## ErZrTi2P2 (space group I4mm)
PET-OMat-S (machine-learned potential) results
bulk modulus B: 121 GPa

## V₃Fe (space group Pm3̄n), biaxially strained by -2.25% in the (001) plane, cell otherwise fixed
r²SCAN results
density of states within about 0.2 eV of the Fermi energy: 0.725 states/eV per atom
strain energy E_s: 23.16 meV per atom
mean biaxial stress (tension positive): -14.26 GPa

## TiMoN (space group P31m)
revTPSS results
theoretical band-gap energy: 0.00 eV

## tellurium(IV) oxide (space group Pmc2₁)
PET-OMat-S+D3(BJ) (machine-learned potential) results
remark: without LO-TO splitting
highest-frequency Γ mode without LO–TO splitting: 752 cm⁻¹
experiment: TeO2 (P43212): highest zone-centre phonon = 786 cm⁻¹ (single crystal, 85 K, Raman scattering)

## SrRu₂Ge₂ (space group I4/mmm)
HSE results
cell volume per atom: 19.2 Å3/atom

## Cs₂SrCaCl₆ (space group Fm3̄m)
BEEF-vdW results
remark: without LO-TO splitting
highest-frequency Γ mode without LO–TO splitting: 250 cm⁻¹

## TiGeSi₂O₈ (space group Immm), biaxially strained by -1.6% in the (001) plane
r2SCAN+D3(BJ) results
ε(0): 18.9

## carborundum (space group I2₁2₁2₁)
GGA-PBEsol results
frequency of the lowest Γ-point optical mode (negative values denote imaginary frequencies): 223.5 cm⁻¹

## orthorhombic copper metagermanate (space group Pmma), biaxially strained by +0.5% in the (001) plane
MGGAC results
remark: not the ground state
net spin moment: 0.20 μ_B/atom

## Ca₆ZrSe₈ (space group Fm3̄m), biaxially strained by -0.75% in the (001) plane
HSE results
cell volume per atom: 27.0 Å3/atom

## LaAl2Si2 (space group P-3m1), +1% biaxial strain in the (0001) plane
PET-MAD-S 1.6 (machine-learned potential) results
strain energy E_s: 1.674 meV per atom
mean biaxial stress (tension positive): 1.213 GPa

## Pt2Mo-type MoNi2 (space group Immm)
r2SCAN+rVV10 results
density of states within about 0.2 eV of the Fermi energy: 0.668 states/eV per atom
average v_F: 4.032 10⁵ m/s

## Ge2W (space group I4/mmm)
r2SCAN+rVV10 results
theoretical band-gap energy: 0.00 eV

## Mg3Zn3S2Se4 (space group Cm)
HSE results
effective mass of electrons: 0.19 m_e

## MgGa₂GeN₄ (space group I4̄2m)
DFT-LDA results
ΔH_f: -0.82 eV/atom

## Cd₃GeN (space group Pm3̄m)
PET-OMat-S (machine-learned potential) results
bulk modulus B: 67 GPa

## NiAu2 (space group I4/mmm)
r²SCAN results
cell volume per atom: 15.1 Å3/atom

## NiPdIn₄ (space group P4/mmm)
LAK results
density of states within about 0.2 eV of the Fermi energy: 0.443 states/eV per atom

## Ti6FeRuRh4 (space group I4/mmm)
SevenNet-l3i5 (machine-learned potential) results
remark: doubtful: it relaxed to a cell whose proportions differ from the given one's by over 8%
ΔH_f: -0.73 eV/atom

## SnGe5 (space group P-4m2)
r²SCAN results
density of states within about 0.4 eV of the Fermi energy: 0.043 states/eV per atom

## Cs4Mg2Zn2As3P (space group Fmm2)
GGA-PBEsol results
cell volume per atom: 28.2 Å3/atom

## Sr₃TiAl₂O₉ (space group P3̄m1), biaxially strained by +1% in the (0001) plane, cell otherwise fixed
MACE-MPA-0 (machine-learned potential) results
remark: without LO-TO splitting
highest-frequency Γ mode without LO–TO splitting: 650 cm⁻¹

## Ce2TeH4 (space group R-3m)
mBEEF results
cell volume per atom: 15.8 Å3/atom

## GaAl3N2P2 (space group P3m1)
PET-OMat-S (machine-learned potential) results
frequency of the lowest Γ-point optical mode (negative values denote imaginary frequencies): 76.85 cm⁻¹